When hexagonal LuPdB (space group P6₃/mmc) is calculated with r²SCAN, the volume is 15.8 Å³ per atom.

We ran r²SCAN on monoclinic Cu₂Ni₃O₅ (space group C2/m) and found that its volume is 9.4 Å³ per atom.

We ran r²SCAN+U on K2Fe3U2O10 (space group P1) and found that its volume is 14.6 Å³ per atom.

We ran r²SCAN on hexagonal Hf₃Mn₂Si₃ (space group P6₃/mcm) and found that its volume is 16.1 Å³ per atom.

We ran GGA-PBE on FeZn (space group P4/mmm) and found that its volume is 12.7 Å³ per atom.

We ran r²SCAN+U+rVV10 on monoclinic NiPdCl₄ (space group P2₁/m) and found that its volume is 20.9 Å³ per atom.

When orthorhombic CoWI₅ (space group Ama2) is calculated with r²SCAN+U+rVV10, the volume is 39.2 Å³ per atom.

When tetragonal UIr₂Be₂ (space group I4/mmm) is calculated with r²SCAN, the volume is 15.2 Å³ per atom.

When tetragonal Rb₂LiFeCl₆ (space group P4/mbm) is calculated with r²SCAN+U+rVV10, the volume is 24.4 Å³ per atom.

When MnO3Cl (space group Cmc21) is calculated with r²SCAN+rVV10, the volume is 16.4 Å³ per atom.

We ran r²SCAN on tetragonal Ti₂WO₆ (space group P4₂/mnm) and found that its volume is 10.7 Å³ per atom.

When monoclinic Ca₃Fe₄O₉ (space group C2/m) is calculated with r²SCAN+U, the volume is 11.3 Å³ per atom.

When La8Y4Pd2In3 (space group I4/mmm) is calculated with r²SCAN, the volume is 30.9 Å³ per atom.

When monoclinic Rb₃NiCl₅ (space group C2/m) is calculated with r²SCAN+U, the volume is 30.7 Å³ per atom.

We ran r²SCAN on orthorhombic Ti₂NiAl₃ (space group Cmcm) and found that its volume is 14.8 Å³ per atom.

We ran r²SCAN+U+rVV10 on orthorhombic Mn₄AsCl₅ (space group Imma) and found that its volume is 33.0 Å³ per atom.

When BaFeO3 (space group C2/c) is calculated with r²SCAN+U, the volume is 13.5 Å³ per atom. Experiment gives BaFeO3 (R3m) a volume of 13.08 Å³/atom (293 K, diffraction).

When rhombohedral Li₃YCl₆ (space group R3) is calculated with r²SCAN, the volume is 21.7 Å³ per atom.

We ran r²SCAN on tetragonal BaSrNbMoO₆ (space group P4/nmm) and found that its volume is 13.4 Å³ per atom.

When AgCrS2 (space group Fd-3m) is calculated with r²SCAN+rVV10, the volume is 17.0 Å³ per atom. In the lab, AgCrS2 (R3m) shows a volume of 18.11 Å³/atom (diffraction).

When tetragonal Li₁₀Pd₂O₇ (space group I4̄m2) is calculated with r²SCAN, the volume is 8.9 Å³ per atom.

We ran r²SCAN+U on monoclinic Cs₃Co₂Fe₂O₈ (space group C2) and found that its volume is 19.1 Å³ per atom.

We ran GGA-PBE on monoclinic LiSbO₂ (space group Pc) and found that its volume is 17.6 Å³ per atom.

When α-manganese(III) oxide (space group Ia3̄) is calculated with r²SCAN+U, the volume is 10.6 Å³ per atom. When it is measured, the volume is 10.43 Å³/atom (diffraction).